First-principles data

Ga₂BAs₃ (P3m1) was studied in DFT (PBEsol), where its average volume per atom equals 19.6 Å3/atom.
Within SevenNet-l3i5 (machine-learned potential), Ga₂Al₂AsP₃ (Fmm2) (+2% strain applied along the [010] axis) is found to have an average volume per atom of 21.6 Å3/atom.
SnPb3S4 (Pm-3m) was studied in DFT-LDA, where its average volume per atom equals 24.1 Å3/atom.
Within DFT-LDA, GeBi₂S₂Te₂ (R3m) is found to have an average volume per atom of 26.2 Å3/atom.
Sn₂SiGe₃ (P3m1) ((0001) plane strained biaxially by -1%) was studied in DFT-LDA, where its average volume per atom equals 24.5 Å3/atom.
Ni₄GeSi₃ (Pm) (under 4 GPa pressure) was studied in DFT (PBE), where its average volume per atom equals 12.3 Å3/atom.
NbOsO₄ (Cmmm) was studied in DFT (PBE), where its average volume per atom equals 11.4 Å3/atom.
Sn2GeSiO6 (R3) was studied in MACE-MPA-0 (machine-learned potential), where its average volume per atom equals 15.1 Å3/atom.
Within DFT (PBE), Ni₄GeSi (C2/m) is found to have an average volume per atom of 11.5 Å3/atom.
Within r2SCAN meta-GGA, Ga₂NAs (P3m1) is found to have an average volume per atom of 16.7 Å3/atom.
HfZrTiN3 (P3m1) (+1.6% biaxial strain in the (0001) plane) was studied in r2SCAN meta-GGA, where its average volume per atom equals 11.3 Å3/atom.
Within DFT (PBEsol), SnGe (Pmma) (-0.8% uniaxial strain along [100]) is found to have an average volume per atom of 28.5 Å3/atom.
TiAgPt₂ (P4/mmm) was studied in LAK, where its average volume per atom equals 16.4 Å3/atom.
Sc₂LaAlO₆ (R3) (under 12 GPa pressure) was studied in MACE-MPA-0 (machine-learned potential), where its average volume per atom equals 11.4 Å3/atom.
Within DFT (PBE), Ba₂AgAuP₂ (P6̄m2) is found to have an average volume per atom of 26.5 Å3/atom.
B2 TiPt (Pm3̄m) (under 9 GPa pressure) was studied in DFT (PBEsol), where its average volume per atom equals 14.9 Å3/atom. In the lab, TiPt (Pm-3m) at ambient pressure shows a volume of 16.26 Å³/atom (diffraction).
Within RPBE, SrRh2 (Fd-3m) is found to have an average volume per atom of 20.0 Å3/atom.
δ′-LiAl3 (Pm-3m) (-0.75% uniaxial strain along [111]) was studied in DFT (PBEsol), where its average volume per atom equals 16.1 Å3/atom.
hcp Sn (P63/mmc) was studied in r2SCAN+D3(BJ), where its average volume per atom equals 26.4 Å3/atom. In the lab, Sn (I41/amd) shows a volume of 27.05 Å³/atom (diffraction).
AlB₇N₈ (Imm2) was studied in PBE+D3(BJ), where its average volume per atom equals 9.5 Å3/atom.
cubic BaPbO3 (Pm-3m) was studied in DFT-LDA, where its average volume per atom equals 15.6 Å3/atom. As measured, BaPbO3 (C2/m) has a volume of 15.47 Å³/atom (diffraction).
Within DFT (PBEsol), Ba2NiCdC6 (Fm-3m) is found to have an average volume per atom of 15.2 Å3/atom.
Mg₃HgSTe₃ (P3m1) was studied in DFT (PBEsol), where its average volume per atom equals 30.8 Å3/atom.
Within DFT (PBEsol), Pt₂GeSi (P2₁/m) ((010) plane strained biaxially by +3%) is found to have an average volume per atom of 15.9 Å3/atom.
Within DFT (PBEsol), cubic SrSnO₃ (Pm3̄m) is found to have an average volume per atom of 13.4 Å3/atom. Experimentally, SrSnO3 (Pnma) has a volume of 13.13 Å³/atom (diffraction).
MgCdSe₂ (R3m) ((101̄0) plane strained biaxially by +0.5%) was studied in RPBE, where its average volume per atom equals 29.6 Å3/atom.
Within EAM (force field), Fe2PtNi (P4/mmm) is found to have an average volume per atom of 11.7 Å3/atom.
WGeSi (Cm) was studied in SevenNet-l3i5 (machine-learned potential), where its average volume per atom equals 14.5 Å3/atom.
Within DFT-LDA, CsCl-type CoAl is found to have an average volume per atom of 11.0 Å3/atom.
HfVNiSi₂ (I4̄m2) was studied in SevenNet-l3i5 (machine-learned potential), where its average volume per atom equals 14.5 Å3/atom.
spinel CdGa2O4 (Fd-3m) (-1% biaxial strain in the (001) plane) was studied in MACE-MPA-0 (machine-learned potential), where its average volume per atom equals 11.8 Å3/atom.
Within DFT (PBEsol), Cd₂Zn₂S₃Se (P3m1) is found to have an average volume per atom of 22.7 Å3/atom.